Calculated properties

Task: estimate the MACE-MPA-0 (machine-learned potential) result for ordered YAs0.25Sb0.75 (Cmmm).
Answer: polycrystalline shear modulus in the Voigt-Reuss-Hill approximation 38.47 GPa, Hill Young's modulus EH 95.46 GPa, Poisson's ratio (Voigt–Reuss–Hill average) 0.241, longitudinal sound speed in the polycrystalline material 4.428 km/s, shear sound speed (polycrystalline) 2.588 km/s and θD from the mean sound velocity 278.9 K

Task: estimate the PET-OMat-S (machine-learned potential) result for Hf2Cu2SnSiAs2 (P-4m2).
Answer: polycrystalline shear modulus in the Voigt-Reuss-Hill approximation 54.21 GPa, Hill Young's modulus EH 140.8 GPa, elastic constant C11 203.6 GPa, elastic constant C12 92.04 GPa, elastic constant C13 76.66 GPa and elastic constant C33 161.8 GPa

Task: estimate the HSE12 result for CoLi7 (Fm-3m) (remark: not the ground state; doubtful).
Answer: polycrystalline shear modulus in the Voigt-Reuss-Hill approximation 9.64 GPa, Hill Young's modulus EH 24.51 GPa, elastic constant C11 24.34 GPa, elastic constant C12 14.60 GPa, elastic constant C44 15.19 GPa and Poisson's ratio (Voigt–Reuss–Hill average) 0.271

Q: What does SevenNet-0 (machine-learned potential) give for PtGe4 (P3121)?
A: The polycrystalline shear modulus in the Voigt-Reuss-Hill approximation is 14.69 GPa, the Hill Young's modulus EH is 41.65 GPa, the elastic constant C11 is 99.66 GPa, the elastic constant C12 is 73.28 GPa, the elastic constant C13 is 77.23 GPa and the elastic constant C33 is 107.3 GPa.

Task: estimate the DFT (PBEsol) result for RbBiSTe (R3m).
Answer: polycrystalline shear modulus in the Voigt-Reuss-Hill approximation 18.06 GPa, Hill Young's modulus EH 45.85 GPa, elastic constant C11 60.41 GPa, elastic constant C12 18.48 GPa and elastic constant C13 21.78 GPa

Task: estimate the r2SCAN meta-GGA result for LaYCu2O4 (P-3m1).
Answer: polycrystalline shear modulus in the Voigt-Reuss-Hill approximation 28.67 GPa, Hill Young's modulus EH 79.51 GPa, elastic constant C11 167.2 GPa, elastic constant C12 70.80 GPa and elastic constant C13 88.55 GPa

Task: estimate the N12 result for Sn2PbCdSe4 (Cmmm).
Answer: polycrystalline shear modulus in the Voigt-Reuss-Hill approximation 22.91 GPa, Hill Young's modulus EH 59.96 GPa, Poisson's ratio (Voigt–Reuss–Hill average) 0.308, longitudinal sound speed in the polycrystalline material 3.457 km/s, shear sound speed (polycrystalline) 1.820 km/s and θD from the mean sound velocity 204.0 K

Q: What does SevenNet-l3i5 (machine-learned potential) give for V5CuFe4 (P4/mmm) (remark: doubtful: it relaxed to a cell whose proportions differ from the given one's by over 8%)?
A: The polycrystalline shear modulus in the Voigt-Reuss-Hill approximation is 38.08 GPa, the Hill Young's modulus EH is 106.2 GPa, the elastic constant C11 is 208.7 GPa, the elastic constant C12 is 154.9 GPa, the elastic constant C13 is 149.1 GPa and the elastic constant C33 is 189.5 GPa.

Task: estimate the PET-OMat-S (machine-learned potential) result for Ti2Ru2In (P4/mbm).
Answer: polycrystalline shear modulus in the Voigt-Reuss-Hill approximation 33.09 GPa, Hill Young's modulus EH 92.33 GPa, elastic constant C11 189.4 GPa, elastic constant C12 154.3 GPa, elastic constant C13 91.21 GPa and elastic constant C33 269.6 GPa

Q: What does SevenNet-l3i5 (machine-learned potential) give for Mn3Fe7Co2Pd2 (P4mm)?
A: The polycrystalline shear modulus in the Voigt-Reuss-Hill approximation is 76.76 GPa, the Hill Young's modulus EH is 208.7 GPa, the elastic constant C11 is 330.0 GPa, the elastic constant C12 is 156.6 GPa, the elastic constant C13 is 233.6 GPa and the elastic constant C33 is 374.1 GPa.

Task: estimate the DFT (PBEsol) result for CsZn2I5 (C2).
Answer: polycrystalline shear modulus in the Voigt-Reuss-Hill approximation 4.22 GPa, Hill Young's modulus EH 10.78 GPa, Poisson's ratio (Voigt–Reuss–Hill average) 0.277, longitudinal sound speed in the polycrystalline material 1.714 km/s and shear sound speed (polycrystalline) 0.953 km/s

Q: What does SevenNet-0 (machine-learned potential) give for Ag6SeO6 (R-3) (remark: doubtful: it relaxed to a cell whose proportions differ from the given one's by over 8%)?
A: The polycrystalline shear modulus in the Voigt-Reuss-Hill approximation is 8.97 GPa, the Hill Young's modulus EH is 25.62 GPa, the elastic constant C11 is 66.84 GPa, the elastic constant C12 is 48.89 GPa, the elastic constant C13 is 58.81 GPa and the elastic constant C33 is 67.89 GPa.

Task: estimate the DFT (PBEsol) result for Nb3MoRu2 (P4/mmm).
Answer: polycrystalline shear modulus in the Voigt-Reuss-Hill approximation 78.10 GPa, Hill Young's modulus EH 212.0 GPa, elastic constant C11 339.3 GPa, elastic constant C12 221.3 GPa, elastic constant C13 181.7 GPa and elastic constant C33 383.7 GPa

Q: What does PET-OMat-S (machine-learned potential) give for CsNaInBi (R3m)?
A: The polycrystalline shear modulus in the Voigt-Reuss-Hill approximation is 4.84 GPa, the Hill Young's modulus EH is 12.63 GPa, the elastic constant C11 is 20.04 GPa, the elastic constant C12 is 12.04 GPa, the elastic constant C13 is 4.30 GPa and the elastic constant C33 is 17.18 GPa.

Task: estimate the PET-MAD-S 1.6 (machine-learned potential) result for PdAuAl2 (C2/m).
Answer: polycrystalline shear modulus in the Voigt-Reuss-Hill approximation 43.82 GPa, Hill Young's modulus EH 115.9 GPa, relative energy vs. the P-3m1 polymorph -123.5 meV atom⁻¹, Poisson's ratio (Voigt–Reuss–Hill average) 0.322, longitudinal sound speed in the polycrystalline material 4.251 km/s and shear sound speed (polycrystalline) 2.178 km/s

Task: estimate the DFT (PBEsol) result for InAlO3 (R3c) (in the BiAlO3 lattice).
Answer: polycrystalline shear modulus in the Voigt-Reuss-Hill approximation 80.42 GPa, Hill Young's modulus EH 199.3 GPa, elastic constant C11 278.3 GPa, elastic constant C12 99.41 GPa, elastic constant C13 52.69 GPa and elastic constant C33 204.6 GPa

Q: What does PET-OMAD-S (machine-learned potential) give for baddeleyite-type TiO2 (P21/c)?
A: The polycrystalline shear modulus in the Voigt-Reuss-Hill approximation is 99.68 GPa, the Hill Young's modulus EH is 256.3 GPa, the Poisson's ratio (Voigt–Reuss–Hill average) is 0.285, the longitudinal sound speed in the polycrystalline material is 8.462 km/s, the shear sound speed (polycrystalline) is 4.636 km/s and the θD from the mean sound velocity is 725.8 K.
Measurements on TiO2 (P42/mnm) find a Young's modulus of 284.2 GPa (density 4250 kg/m3, read from graph) and a transverse speed of sound of 5.14 km/s (Voigt-Reuss-Hill average of measured elastic constants). Measurements on TiO2 (rutile, P42/mnm) find a shear modulus of 112.44 GPa (single crystal, 298 K, Hill average from single-crystal constants, ultrasonic pulse), a Poisson's ratio of 0.28, a longitudinal speed of sound of 9.15 km/s (polycrystal) and a Debye temperature of 760 K.

Q: What does MACE-MPA-0 (machine-learned potential) give for K6O2ClBr (Cmmm)?
A: The polycrystalline shear modulus in the Voigt-Reuss-Hill approximation is 10.21 GPa, the Hill Young's modulus EH is 26.40 GPa, the Poisson's ratio (Voigt–Reuss–Hill average) is 0.293, the longitudinal sound speed in the polycrystalline material is 3.956 km/s, the shear sound speed (polycrystalline) is 2.141 km/s and the θD from the mean sound velocity is 232.9 K.

Q: What does MACE-MPA-0 (machine-learned potential) give for BaY2FeO6 (R-3)?
A: The polycrystalline shear modulus in the Voigt-Reuss-Hill approximation is 24.59 GPa, the Hill Young's modulus EH is 66.35 GPa, the elastic constant C11 is 178.9 GPa, the elastic constant C12 is 82.27 GPa, the elastic constant C13 is 21.63 GPa and the elastic constant C33 is 101.1 GPa.

Q: What does PET-OMat-S (machine-learned potential) give for LuC2 (C2/c) (in the GdC2 lattice)?
A: The polycrystalline shear modulus in the Voigt-Reuss-Hill approximation is 17.33 GPa, the Hill Young's modulus EH is 46.07 GPa, the Poisson's ratio (Voigt–Reuss–Hill average) is 0.329, the longitudinal sound speed in the polycrystalline material is 3.019 km/s, the shear sound speed (polycrystalline) is 1.523 km/s and the θD from the mean sound velocity is 207.3 K.

Task: estimate the PET-OMat-S (machine-learned potential) result for InFeGaF6 (C2).
Answer: polycrystalline shear modulus in the Voigt-Reuss-Hill approximation 10.73 GPa, Hill Young's modulus EH 29.15 GPa, Poisson's ratio (Voigt–Reuss–Hill average) 0.358, longitudinal sound speed in the polycrystalline material 3.553 km/s, shear sound speed (polycrystalline) 1.669 km/s and θD from the mean sound velocity 217.6 K

Q: What does DFT (PBEsol) give for RbKNaBi (P63mc)?
A: The polycrystalline shear modulus in the Voigt-Reuss-Hill approximation is 8.00 GPa, the Hill Young's modulus EH is 19.88 GPa, the elastic constant C11 is 26.56 GPa, the elastic constant C12 is 8.73 GPa, the elastic constant C13 is 6.38 GPa and the elastic constant C33 is 21.15 GPa.

Q: What does Stillinger-Weber (force field) give for HgZn2Cd2STe4 (P1) (P1 ordering, 56% unlike pairs)?
A: The polycrystalline shear modulus in the Voigt-Reuss-Hill approximation is 21.91 GPa, the Hill Young's modulus EH is 57.85 GPa, the Γ-point frequency of the computational cell's topmost phonon branch is 411.9 cm^-1, the energy relative to the C2 ordering is 2.599 meV atom⁻¹, the Poisson's ratio (Voigt–Reuss–Hill average) is 0.320 and the longitudinal sound speed in the polycrystalline material is 3.660 km/s.

Task: estimate the MACE-MPA-0 (machine-learned potential) result for CuAlSTe (P1).
Answer: polycrystalline shear modulus in the Voigt-Reuss-Hill approximation 20.76 GPa, Hill Young's modulus EH 55.17 GPa, Γ-point frequency of the computational cell's topmost phonon branch 417.3 cm^-1, energy relative to the I212121 ordering 30.38 meV atom⁻¹, Poisson's ratio (Voigt–Reuss–Hill average) 0.329 and longitudinal sound speed in the polycrystalline material 4.272 km/s